1. ZrMoN (space group P4/nmm): r²SCAN formation energy -1.3 eV/atom
2. delafossite CuAlO2 (space group No. 166), +1% biaxial strain in the (10-10) plane: GGA-PBEsol energy relative to the unstrained cell 2.535 meV/atom, mean in-plane stress, positive in tension 4.663 GPa
3. orthorhombic MgSiPBi (space group No. 24): r2SCAN+D4+SOC (remark: doubtful: the gap is so narrow that the bands may be inverted) hole mass (harmonic mean over directions) 0.144 m_e
4. monoclinic In3Ga2P2As3 (space group No. 5): GGA-PBEsol (remark: doubtful: the gap is so narrow that the bands may be inverted) mean electron effective mass 0.02 m_e
5. trigonal CaCr2As2 (space group No. 164): r²SCAN (remark: not the ground state) net magnetic moment 1.6 μB/atom
6. cubic Au2S (space group No. 224), at 2 GPa: GGA-PBEsol shear modulus (Hill average) 1.32 GPa, Young's modulus (Hill average) 3.94 GPa, elastic constant C11 93.82 GPa, elastic constant C12 91.26 GPa, elastic constant C44 1.35 GPa
7. tetragonal MgZr4Ag (space group No. 123): r²SCAN (remark: doubtful) electron-phonon coupling constant λ 0.724
8. tetragonal Ti4PdHg (space group No. 123): HSE lowest optical phonon at the zone centre (negative if imaginary) 80.29 cm⁻¹
9. SrMgS2O8 (space group R-3), -1.5% biaxial strain in the (0001) plane: HISS volume 12 Å³/atom
10. tetragonal Nb5Ni (space group No. 123): HSE volume 17 Å³/atom; vs observed: Nb5Ni (Fd-3m): volume = 16.44 Å³/atom (diffraction)
11. Y2CuAl (space group Fm-3m): rSCAN formation energy -0.3 eV/atom
12. trigonal SnSi5C6 (space group No. 156), -2.4% biaxial strain in the (0001) plane: GFN1-xTB (tight binding) energy relative to the unstrained cell 21.63 meV/atom, mean in-plane stress, positive in tension -12.90 GPa
13. orthorhombic ScPtNiCu (space group No. 47): r²SCAN formation energy -0.7 eV/atom
14. hexagonal Sr2NiCuSb2 (space group No. 187), -1.2% biaxial strain in the (0001) plane: MACE-MPA-0 (machine-learned potential) lowest optical phonon at the zone centre (negative if imaginary) 61.35 cm⁻¹
15. monoclinic InGa4AlNAs5 (space group No. 8), on the lattice of InGa4AlNP5: HSE calculated smallest direct gap 0.286 eV
16. AsP7S12 (space group P1): r2SCAN+D3(BJ) mean distance from P to its 3 nearest neighbours 2.136 Å
17. NiAs-type TiAs (space group No. 194), at 6 GPa: PBEsol+DMFT calculated band gap 0.0 eV
18. trigonal Ba3SrNb2O9 (space group No. 164), +3% uniaxial strain along [11-20], other dimensions held: GLLB-SC calculated band gap 5.4 eV
19. cubic NiSnGe (space group No. 216): RPA@r2SCAN energy of mixing from NiSn2 and NiGe2 in the Fm-3m structure 21.96 meV/atom
20. Al2Se5 (space group C2/m), -3% uniaxial strain along [010], other dimensions held: SCAN+rVV10 calculated smallest direct gap 1.980 eV
21. orthorhombic W2RuNi (space group No. 25), +1% uniaxial strain along [001]: r²SCAN mean Fermi velocity 3.581 10⁵ m/s, energy relative to the unstrained cell 1.318 meV/atom, uniaxial stress, positive in tension 3.163 GPa
22. Mg2As2S4BrCl (space group Cm): r²SCAN mean distance from the As site to its first shell of neighbours 2.521 Å
23. rhombohedral V2Ag2C (space group No. 166): GGA-PBEsol lowest optical phonon at the zone centre (negative if imaginary) 63.28 cm⁻¹, resistivity from phonons at 300 K (in the basal plane) 25.70 μΩ cm, resistivity from phonons at 300 K (along c) 44.40 μΩ cm, electrons' mean free path at 300 K 4.941 nm
24. monoclinic SnPbHgO2Cl2 (space group No. 8): r²SCAN (remark: without LO-TO splitting) highest zone-center phonon frequency 525 cm-1